We ran r2SCAN+D3 on hexagonal Pr₃Ga₃Ge₂O₁₀S₃ in P6̄2c and found that its ΔE_f is -2.38 eV/atom.
We ran rev-vdW-DF2 on filled skutterudite CeOs₄P₁₂ and found that its ΔE_f is -0.65 eV/atom.
When NaCl-type holmium(III) nitride is calculated with vdW-DF-cx, the ΔE_f is -1.96 eV/atom. Measurements on it find a formation enthalpy of -356 kJ/mol (rock salt).
When orthorhombic diruthenium trisilicide is calculated with RPBE, the ΔE_f is -0.59 eV/atom.
We ran SCAN on wurtzite zinc monoxide in P6₃mc and found that its ΔE_f is -1.62 eV/atom. Experiment gives it a formation enthalpy of -83.2 kcal/mol, or -1.8 eV/atom (wurtzite).
We ran rVV10 on hexagonal titanium aluminium carbide 312 in P6₃/mmc and found that its ΔE_f is -0.73 eV/atom.
When C15 NdIr₂ is calculated with r2SCAN+D3, the ΔE_f is -0.77 eV/atom. In experiments on it, the formation enthalpy is -202.8 kJ/mol (powder, direct synthesis calorimetry).
We ran r2SCAN+D4 on tetragonal Mn2Sb in P4/nmm and found that its ΔE_f is -0.18 eV/atom. Experimentally, it has a formation enthalpy of -27.6 kJ/mol, or -0.09535 eV/atom (powder, 298 K, high-temperature direct synthesis calorimetry).
We ran LDA on orthorhombic calcium metaniobate in Pbcn and found that its ΔE_f is -3.20 eV/atom. In experiments on CaNb2O6 (Pbcn), the formation enthalpy is -2675.2 kJ/mol (298 K).
When 1T-titanium(IV) telluride is calculated with revTPSS, the ΔE_f is -0.75 eV/atom. Experimentally, TiTe2 (P-3m1) has a formation enthalpy of -50.9 kcal/mol, or -0.736 eV/atom.
When C14 ScMn₂ is calculated with r²SCAN, the ΔE_f is -0.13 eV/atom.
When tetragonal sodium tetrahydridoborate in P4₂/nmc is calculated with LAK, the ΔE_f is -0.42 eV/atom. In experiments on NaBH4 (I, Fm-3m), the formation enthalpy is -183.3 kJ/mol.
We ran GGA-PBEsol on Zr5Sn3 in P63/mcm and found that its ΔE_f is -0.64 eV/atom. In experiments on it, the formation enthalpy is -569.6 kJ/mol (direct synthesis calorimetry).
We ran r2SCAN+rVV10 on tetragonal thallium gallium ditelluride in I4/mcm and found that its ΔE_f is -0.44 eV/atom.
When Mo5Ge3 in P63/mcm is calculated with BEEF-vdW, with its ensemble's spread, the ΔE_f is 0.01 eV/atom.
When ZrGeO4 in I41/a is calculated with GGA-PBE, the ΔE_f is -2.51 eV/atom.
When triclinic TlInP₂Se₆ in P1̄ is calculated with BEEF-vdW, the ΔE_f is -0.29 eV/atom.
When monoclinic indium tribromide in C2/m is calculated with r²SCAN, the ΔE_f is -1.02 eV/atom. In experiments on InBr3 (C2/m), the formation enthalpy is -428.9 kJ/mol, or -1.111 eV/atom (298.15 K).
When CrB-type yttrium monosilicide is calculated with GGA-PBE, the ΔE_f is -0.86 eV/atom. In the lab, YSi (Cmcm) shows a formation enthalpy of -135 kJ/mol, or -0.698 eV/atom (298 K).
We ran HSE06, corrected for spin-orbit coupling on hexagonal Pt₂B in P6₃/mmc and found that its ΔE_f is -0.22 eV/atom.
When PbSiO3 in P2/c is calculated with MACE-MPA-0 (a learned potential that was trained on PBE), at its own relaxed structure and not DFT's, the ΔE_f is -2.13 eV/atom. Measurements on it find a formation enthalpy of -273.83 kcal/mol (alamosite).
When tetragonal NaAlGe in P4/nmm is calculated with AM05, the ΔE_f is -0.16 eV/atom.
When monoclinic zirconium chloride in P2/c is calculated with revPBE+D3, the ΔE_f is -1.92 eV/atom. Measurements on it find a formation enthalpy of -979.8 kJ/mol (monoclinic, 298 K).
We ran revTPSS on AuCu3-type YbIn₃ and found that its ΔE_f is -0.45 eV/atom.
When vacancy-ordered double perovskite rubidium hexabromotellurate(IV) is calculated with vdW-DF2, the ΔE_f is -1.09 eV/atom.
We ran HSEsol on orthorhombic disilver chromate and found that its ΔE_f is -0.92 eV/atom. In experiments on it, the formation enthalpy is -721.3 kJ/mol (orthorhombic, 298 K).
We ran PBE0 on tetragonal CsAuI3 perovskite in I4/mmm and found that its ΔE_f is -0.81 eV/atom.
We ran rVV10 on CoSb2O6 in P42/mnm and found that its ΔE_f is -1.37 eV/atom.
We ran LDA on tetragonal Zn₃P₂S₈ in P4̄n2 and found that its ΔE_f is -0.49 eV/atom.
We ran HSEsol on orthorhombic La₄FeSb₂Se₁₀ in Pbcm and found that its ΔE_f is -1.52 eV/atom.
We ran GGA-PBEsol on Yb₂CdS₄ thiospinel and found that its ΔE_f is -1.39 eV/atom.
When tetragonal zircon BiVO4 in I41/amd is calculated with GGA-PBEsol, the ΔE_f is -2.02 eV/atom.